First-principles data

PdNi5, thin film exposing the (100) face, t_film ≈ 8 Å, surface ∥ parent {110}_cubic, outermost Ni → Co; r²SCAN; magnetic moment per atom: 1.10 μ_B/atom
CaCu5-type LaCo5; r²SCAN; magnetic moment per atom: 1.23 μ_B/atom; vs experimental value: saturation moment per atom = 1.41 μB (4.2 K, magnetization)
FeB (Pnma), (001) surface, 3.9 Å film; LDA; magnetic moment per atom: 0.94 μ_B/atom
MnZn(110) surface (Pm-3m, cubic), 6.2 Å slab; LDA; magnetic moment per atom: 1.58 μ_B/atom